DFT results

## trigonal AlGeHSr (space group P3m1)
PET-OMat-S+D3(BJ) (machine-learned potential) results
elastic constant C44: 46.99 GPa
Poisson's ratio (Hill average): 0.173
longitudinal speed of sound in a polycrystal: 5.175 km/s
transverse speed of sound in a polycrystal: 3.255 km/s
elastic Debye temperature: 401.5 K

## cubic Au (space group Fm3̄m)
GGA-PBE results
elastic constant C44: 29.36 GPa
measured: C44 = 43.6 GPa (single crystal, 298 K)

## trigonal ordered InTe₀.₅Se₀.₂₅S₀.₂₅ (space group P3m1)
PET-MAD-S 1.6+D3(BJ) (machine-learned potential) results
elastic constant C44: 10.02 GPa

## trigonal Co₂PtSi₆ (space group P3̄m1)
SevenNet-0 (machine-learned potential) results
elastic constant C44: 17.84 GPa
Poisson's ratio (Hill average): 0.442
longitudinal speed of sound in a polycrystal: 5.468 km/s
transverse speed of sound in a polycrystal: 1.767 km/s
elastic Debye temperature: 248.6 K

## tetragonal ordered ZnMnAs₀.₅Sb₀.₅ (space group P4mm)
PET-OMat-S (machine-learned potential) results
elastic constant C44: 30.74 GPa

## KPbCl3 (space group Pm-3m)
vdW-DF-cx results
elastic constant C44: 2.89 GPa
Poisson's ratio (Hill average): 0.356

## trigonal CaCdFe₅Zn₅ (space group P3m1)
MACE-MPA-0 (machine-learned potential) results
elastic constant C44: 37.87 GPa

## rhombohedral FeO₃Sc (space group R32)
rigid-ion Morse (force field) results
remark: not the ground state
elastic constant C44: 114.6 GPa

## rhombohedral CoSi₄V (space group R3̄m)
PET-OMat-S (machine-learned potential) results
elastic constant C44: 114.8 GPa
Poisson's ratio (Hill average): 0.301
longitudinal speed of sound in a polycrystal: 7.201 km/s
transverse speed of sound in a polycrystal: 3.840 km/s
elastic Debye temperature: 530.4 K

## tetragonal CMoV (space group I4̄m2)
PET-OMat-S (machine-learned potential) results
elastic constant C44: 96.59 GPa

## tetragonal AsBiNa₆ (space group P4/mmm)
MACE-MPA-0 (machine-learned potential) results
elastic constant C44: 21.50 GPa
Poisson's ratio (Hill average): 0.302
longitudinal speed of sound in a polycrystal: 3.137 km/s
transverse speed of sound in a polycrystal: 1.671 km/s
elastic Debye temperature: 188.7 K

## trigonal AsGa₃InN₃ (space group P3m1)
GFN1-xTB (tight binding) results
elastic constant C44: 25.20 GPa
Poisson's ratio (Hill average): 0.318
Vickers hardness (empirical estimate): 4.890 GPa
longitudinal speed of sound in a polycrystal: 4.651 km/s
transverse speed of sound in a polycrystal: 2.401 km/s
elastic Debye temperature: 315.7 K

## trigonal Al₃As₂BP₂ (space group P3m1)
GFN1-xTB (tight binding) results
elastic constant C44: 28.47 GPa
Poisson's ratio (Hill average): 0.304
Vickers hardness (empirical estimate): 5.599 GPa
longitudinal speed of sound in a polycrystal: 6.336 km/s
transverse speed of sound in a polycrystal: 3.365 km/s
elastic Debye temperature: 417.8 K

## rhombohedral AgMn (space group R3̄m)
PET-OMat-S (machine-learned potential) results
remark: not the ground state
elastic constant C44: 38.77 GPa
Poisson's ratio (Hill average): 0.324
longitudinal speed of sound in a polycrystal: 3.922 km/s
transverse speed of sound in a polycrystal: 2.001 km/s
elastic Debye temperature: 261.6 K

## tetragonal BiCsO₆Zr₂ (space group P4/mmm)
SevenNet-l3i5 (machine-learned potential) results
elastic constant C44: 50.95 GPa

## Mg5Se2Te3 (space group R3m)
PET-MAD-S 1.6 (machine-learned potential) results
elastic constant C44: 12.92 GPa
Poisson's ratio (Hill average): 0.332
longitudinal speed of sound in a polycrystal: 4.068 km/s
transverse speed of sound in a polycrystal: 2.042 km/s
elastic Debye temperature: 218.0 K

## L12 YPt3 (space group Pm-3m)
PW91 results
elastic constant C44: 87.22 GPa
Poisson's ratio (Hill average): 0.317
longitudinal speed of sound in a polycrystal: 4.066 km/s
transverse speed of sound in a polycrystal: 2.106 km/s
elastic Debye temperature: 270.2 K

## AgSbS2 (space group R3m)
PET-OMat-S (machine-learned potential) results
elastic constant C44: 4.07 GPa
Poisson's ratio (Hill average): 0.413
longitudinal speed of sound in a polycrystal: 3.664 km/s
transverse speed of sound in a polycrystal: 1.407 km/s
elastic Debye temperature: 164.2 K

## Rb4PtPd (space group R-3m), on the lattice of K4PtPd
PET-OMat-S (machine-learned potential) results
elastic constant C44: 6.27 GPa
Poisson's ratio (Hill average): 0.393
longitudinal speed of sound in a polycrystal: 2.301 km/s
transverse speed of sound in a polycrystal: 0.965 km/s
elastic Debye temperature: 95.88 K

## cubic PtSe (space group Fm3̄m)
r²SCAN results
elastic constant C44: 18.17 GPa
Poisson's ratio (Hill average): 0.379

## rhombohedral C₇Nb₆Ta (space group R3̄m)
PET-MAD-S 1.6 (machine-learned potential) results
elastic constant C44: 171.3 GPa

## trigonal Pb₅SiSn₂ (space group P3m1)
PET-MAD-S 1.6 (machine-learned potential) results
elastic constant C44: 11.67 GPa
Poisson's ratio (Hill average): 0.331
longitudinal speed of sound in a polycrystal: 2.744 km/s
transverse speed of sound in a polycrystal: 1.378 km/s
elastic Debye temperature: 137.9 K

## tetragonal ordered BaPd₂P₀.₅Sb₁.₅ (space group P4mm)
PET-OMat-S (machine-learned potential) results
elastic constant C44: 23.51 GPa

## tetragonal AsNb (space group I4₁md)
GGA-PBEsol results
elastic constant C44: 92.67 GPa
Poisson's ratio (Hill average): 0.271
longitudinal speed of sound in a polycrystal: 6.120 km/s
transverse speed of sound in a polycrystal: 3.429 km/s
elastic Debye temperature: 440.6 K
measured: Debye temperature = 450 K (Weyl semimetal phase, single crystal, calorimetric, thermal relaxation calorimetry)